Computed values

[SevenNet-l3i5 (machine-learned potential)] FeYAsS(100) in P4/nmm, film 4.4 angstroms in thickness: E_surf = 0.03 J m⁻²
[GGA-PBE] RuNi, (110) film, about 9 Å thick ({100} on the underlying cubic axes), with W for the outermost Ru: density of states N(E) averaged over approximately EF ± 0.2 eV = 1.318 states/eV per atom
[HSE03] scandium gallium oxide ScGa3O6 in R3 (remark: doubtful: it includes the strain energy of another functional's geometry): alloy formation enthalpy from the R-3 parent compounds Sc2O3 and Ga2O3 = 36.56 meV/atom
[GGA-PBE] epsilon-In2S3: lattice parameter a = 6.664 Å, unit cell dimension c = 17.89 Å, density = 4.720 g cm⁻³, average nearest-neighbor distance = 2.593 Å, In–neighbour distance averaged over the 6 closest atoms = 2.664 Å; vs lab value: a = 6.561, c = 17.57 Å (diffraction); In2S3 (β, I41/amd): density 4.63 g/cm³ (300 K)
[LDA] HfZrCN in R3m: density of states N(E) averaged over approximately EF ± 0.4 eV = 0.235 states/eV per atom
[SevenNet-l3i5 (machine-learned potential)] hafnium manganese arsenide Hf5MnAs4 in C2/m: average volume per atom = 18.3 Å³/atom
[GGA-PBEsol] Y4Ta2Nb2O15N in P1: lattice parameter a = 6.624 Å, length of lattice vector b = 6.699 Å, unit cell dimension c = 7.020 Å
[PW91] Be2Al3GaO8 in Pm, neutral Al vacancy (site 1 of 3), 42-atom cell, from the pure elements (remark: doubtful: it includes the strain energy of another functional's geometry): defect formation energy = 11.86 eV
[PET-OMAD-S (machine-learned potential)] scandium gallium aluminum nitride Sc2GaAl3N6 in C2/m: GH = 153.2 GPa, E_VRH = 372.3 GPa, max. Γ phonon freq. (computed cell) = 674.1 cm-1, alloy formation enthalpy from the R-3m parent compounds ScAlN2 and GaAlN2 = 8.015 meV/atom
[PBE+D3(BJ)] CrSiTe3 in R-3: average volume per atom = 26.0 Å³/atom
[r2SCAN+rVV10] lithium iron phosphide LiFeP in P4/nmm, (100)-oriented surface, film 5.5 angstroms in thickness (remark: doubtful): electron work function = 4.40 eV
[GGA-PBEsol] B32 NaTl(001), film 7.5 angstroms in thickness: electron work function = 3.08 eV
[GGA-PBE] wurtzite InN(11-20), film 8.8 angstroms in thickness: conduction band minimum below the vacuum level = 5.02 eV; vs lab value: InN (P63mc): electron affinity 5.8 eV (approximate)
[GGA-PBEsol] B2 RuAl(110) in Pm-3m, film 16.8 angstroms in thickness: density of states N(E) averaged over approximately EF ± 0.2 eV = 0.875 states/eV per atom
[r²SCAN] 1T-HfSe2 in P-3m1, sheet, 1 layer: IP = 5.81 eV
[r2SCAN+rVV10] SnGe4STe4 in Cm, neutral Sn-on-Ge antisite (site 4 of 4), 30-atom cell (remark: doubtful: the k-points may have missed a band edge, or a crossing of bands): calculated maximum gap around the Fermi energy = 0.623 eV, calculated E_LUMO − E_HOMO = 0.623 eV
[LDA] GeTiO3 in R-3: average volume per atom = 13.1 Å³/atom
[GGA-PBE] theta-Al2O3(001), film 16.4 angstroms in thickness (remark: doubtful: it includes the strain energy of another functional's geometry): E_surf = 1.80 J m⁻²; vs lab value: Al2O3 (phase not stated): mean surface energy 0.905 J/m² (polycrystal)
[GGA-PBE] Ta2NbN3 in P-6, neutral Ta vacancy (3-fold site), 36-atom cell: mean outward relaxation of the nearest neighbours around the defect = 0.041 Å, largest displacement of a host atom = 0.042 Å
[PBE+D3(BJ)] Sn3GeSSe7 in Pm, two-dimensional crystal, 1L: average nearest-neighbor distance = 2.629 Å, distance between the outermost atomic planes = 3.334 Å, lattice parameter a = 3.755 Å, length of lattice vector b = 12.97 Å
[GGA-PBE] Ta3VZr4C4N4 in P3m1 (remark: doubtful): magnetic moment per atom = 0.00 Bohr magnetons per atom
[PET-OMat-S (machine-learned potential)] Mn2ZnS3 in Immm, (001) surface, 10.7 Å film (remark: not the ground state): E_surf = 0.58 J m⁻²
[GGA-PBEsol] alpha-quartz SiO2 in P3221, N substituting for O, 5.56% N: net μ_spin per cell = 1 μB, maximum local spin moment = 0.512 μB
[r²SCAN] copper indium aluminum oxide Cu2InAlO4 in Pnnm: calculated band-gap energy = 1.29 eV